- enargite-type Cu3SbS4: vdW-DF2 N(E) within ~0.4 eV of EF 0.279 states/eV per atom
- matlockite-type BaFI (P4/nmm, #129), S_I center, 12.5% S: r²SCAN computed largest energy gap near the Fermi level 3.180 eV, computed ε(lowest unoccupied) − ε(highest occupied) 1.182 eV
- Ag3Cu3P2S8 (P1): HSE06 computed largest energy gap near the Fermi level 2.393 eV, computed ε(lowest unoccupied) − ε(highest occupied) 2.393 eV [experimental value: Ag1.5Cu1.5PS4 (alloy, Pmn21): band gap = 2.37 eV (diffuse reflectance)]
- Cs2K2Mg4Sb3As (I4mm, #107): HSE06 computed bandgap energy 1.6 eV
- Ga6Al2Se5S3 (P3m1, #156), H_i^0 center, 48-atom cell: rVV10 computed largest energy gap near the Fermi level 0.709 eV, computed ε(lowest unoccupied) − ε(highest occupied) 0.000 eV
- Y3TiGa12 (P4/mmm), neutral Ga vacancy (site 3 of 5), 32-atom cell, from the pure elements: HSE06 (remark: doubtful: it includes the strain energy of another functional's geometry) defect formation energy 0.7 eV
- SmRh6Ge4 (P-6m2, #187), As_Ge center (9-fold site), 1 in 12: PBEsol N(E) within ~0.4 eV of EF 1.027 states/eV per atom, near-EF spin polarization 60.66 %
- Ca4Mg (I4/m, #87), (1 1 0)-oriented surface, 20.3 Å film: HISS work function 2.9 eV
- Hg4STe3 (Cm): r²SCAN0 (remark: doubtful) computed bandgap energy 0.6 eV
- La2BiO2 (I4/mmm), Lu substituting for Bi, 1 in 5: r²SCAN (remark: doubtful: a missing or small moment may come from starting with too little spin, or none) N(E) within ~0.4 eV of EF 0.192 states/eV per atom
- YSc2Al (P4mm, #99): WC N(E) within ~0.2 eV of EF 1.219 states/eV per atom, average electron speed at the Fermi level 1.993 10⁵ m/s
- Sc6RuBi2 (P-62m, #189), H_i^0 center, 27-atom cell: r²SCAN N(E) within ~0.4 eV of EF 0.812 states/eV per atom
- Ni7Al3 (C2/m, #12): PBEsol bulk modulus 196 GPa
- Sr3Pd4Sb4 (Immm, #71), V_Pd^0 center (3-fold site), 33-atom cell, from the pure elements: MACE-MPA-0 (machine-learned potential) defect formation energy 1.1 eV
- RbSrCl2Br (P4/mbm, #127), (1 0 0)-oriented surface, 3.8 Å film: MVS ionization energy 6.7 eV
- Cu4In3Sn3BiSb (Pm): HSE06 (remark: doubtful: it includes the strain energy of another functional's geometry) energy of mixing ΔE_mix (reference states: Cu4In3Sn3Sb2 and Cu4In3Sn3Bi2, both in space group R3m) -0.784 meV per atom